DD-r²SCANH run on rhombohedral RbNa2Cu3P2 (R-3m, #166) finished: calculated min. direct gap = 1.185 eV
LDA run on CdI2, sheet finished: calculated min. direct gap = 2.566 eV
GW (G₀W₀@HSE06) run on triclinic Cs2ScAlC4O12 (P-1, #2) finished: calculated min. direct gap = 7.659 eV
PBE0 run on tetragonal ordered In0.2Sc0.8N (I4/m, #87), +1.5% biaxial strain in the (001) plane finished: calculated min. direct gap = 3.295 eV
evGW0@r²SCAN run on rhombohedral LiTaO3 (R-3c, #167), +2.25% shear strain between [0001] and [1-100] finished: calculated min. direct gap = 4.999 eV; vs measured: unstrained LiTaO3 (R3c): smallest direct gap = 4.9 eV (298 K)
r2SCAN run on 1T-PtS2 finished: calculated min. direct gap = 1.032 eV
HSE06+D3 run on C6N6O3 (P21), at 2 GPa finished: calculated min. direct gap = 4.000 eV
DD-r²SCANH run on AgCuAl2S4 (I-42m) finished: calculated min. direct gap = 2.953 eV
PBEsol run on orthorhombic Ba2HgAs2 (Cmc21, #36) (remark: doubtful: the gap is so narrow that the bands may be crossed or inverted) finished: calculated min. direct gap = 0.103 eV
evGW0@r²SCAN run on 2H-YCuO2, +2.4% biaxial strain in the (10-10) plane finished: calculated min. direct gap = 3.987 eV
r2SCAN run on tetragonal SrLiSeF (P4/nmm, #129) finished: calculated min. direct gap = 3.742 eV
r2SCAN run on hexagonal InB2N3 (P63/m, #176), at 2 GPa finished: calculated min. direct gap = 2.273 eV
TASK run on cubic Cs2TlAlCl6 (Fm-3m, #225), -1.5% biaxial strain in the (111) plane finished: calculated min. direct gap = 5.954 eV
PBEsol run on In2AlPAs2 (Pm), +1% uniaxial strain along [001] finished: calculated min. direct gap = 0.332 eV
MS2 run on Ga3Al2As5 (I-4m2), +2% biaxial strain in the (001) plane finished: calculated min. direct gap = 1.149 eV; vs measured: Al0.40Ga0.60As (alloy, F-43m): band gap = 1.92 eV (film, 296 K, band-edge photoluminescence peak energy, composition by AES)
revTPSS run on trigonal Sc2ZnGeO5 (P3m1, #156) finished: calculated min. direct gap = 2.159 eV
LDA run on tetragonal InGa2BN4 (P-4m2, #115) finished: calculated min. direct gap = 1.327 eV
LDA+SOC run on antifluorite Mg2Ge (Fm-3m, #225) (remark: doubtful: the gap is so narrow that the bands may be crossed or inverted) finished: calculated min. direct gap = 0.927 eV; vs measured: smallest direct gap = 1.64 eV
PBEsol run on trigonal Mg3SSe2 (P3m1, #156) finished: calculated min. direct gap = 2.602 eV
HSE06 run on trigonal Cr2MoS2Se4 (P3m1, #156) finished: calculated min. direct gap = 1.128 eV, median ħω of optical transitions = 3.536 eV
HSE06+D3 run on ZrTiSnS6 (R3), +2% biaxial strain in the (0001) plane, other dimensions held finished: calculated min. direct gap = 1.722 eV, strain energy Es = 7.737 meV atom⁻¹, ⟨σ∥⟩ (tension positive) = 2.948 GPa
HSE06 run on rhombohedral Pb3MgSe4 (R-3m, #166), +0.75% uniaxial strain along [1-100] finished: calculated min. direct gap = 0.934 eV
HSE06 run on tetragonal BaTiSn2O6 (P4mm, #99), on the lattice of BaZrSn2O6 finished: calculated min. direct gap = 3.216 eV
r²SCANh run on monoclinic PbRuO3 (P21/m, #11), at 6 GPa finished: calculated min. direct gap = 1.059 eV
rSCAN run on trigonal In2TiF6 (P-3m1, #164), +2.4% uniaxial strain along [1-100] finished: calculated min. direct gap = 3.172 eV
CAM-B3LYP run on massicot (PbO), -0.8% uniaxial strain along [001] finished: calculated min. direct gap = 6.358 eV; vs measured: unstrained PbO (P4/nmm): smallest direct gap = 2.84 eV (300 K, optical absorption)
evGW0@r²SCAN run on SnO2 (I4/m) finished: calculated min. direct gap = 4.230 eV; vs measured: SnO2 (P42/mnm): band gap = 3.6 eV (300 K, optical)
HSE06 run on trigonal Zr3Pt2NiGe3 (P3m1, #156), -1% biaxial strain in the (11-20) plane finished: calculated min. direct gap = 1.789 eV, hole effective mass mh* harmonically averaged over directions = 0.429 m₀, strain energy Es = 3.373 meV atom⁻¹, ⟨σ∥⟩ (tension positive) = -2.965 GPa
N12 run on tetragonal Li10SiP2Se12 (P42mc, #105), -1% uniaxial strain along [100] finished: calculated min. direct gap = 1.652 eV
GLLB-SC run on ZrSnSe2S2 (P-4), +2.4% biaxial strain in the (110) plane finished: calculated min. direct gap = 2.192 eV
r²SCANh run on monoclinic Ca4Al2Ge2AsP (Pm, #6) finished: calculated min. direct gap = 0.659 eV, median ħω of optical transitions = 3.814 eV
r2SCAN run on triclinic KGaBr6 (P1, #1), -3% uniaxial strain along [001], other dimensions held finished: calculated min. direct gap = 2.466 eV